{"compound": "Ca3Cu2Zn2P4", "space_group": "P-3m1", "system": "-4.5% uniaxial strain along [0001], other dimensions held", "method": "PET-MAD-S 1.6 (machine-learned potential)", "remark": "without LO-TO splitting", "ω_max(Γ) [1/cm]": 329}
{"compound": "Heusler GaMnCo2", "system": "-0.8% uniaxial strain along [110]", "experimental value": "GaMnCo2 (Fm-3m): highest zone-centre phonon = 260 cm⁻¹ (film, room-temperature infrared reflectance and transmittance)", "method": "r2SCAN", "remark": "without LO-TO splitting", "ω_max(Γ) [1/cm]": 282}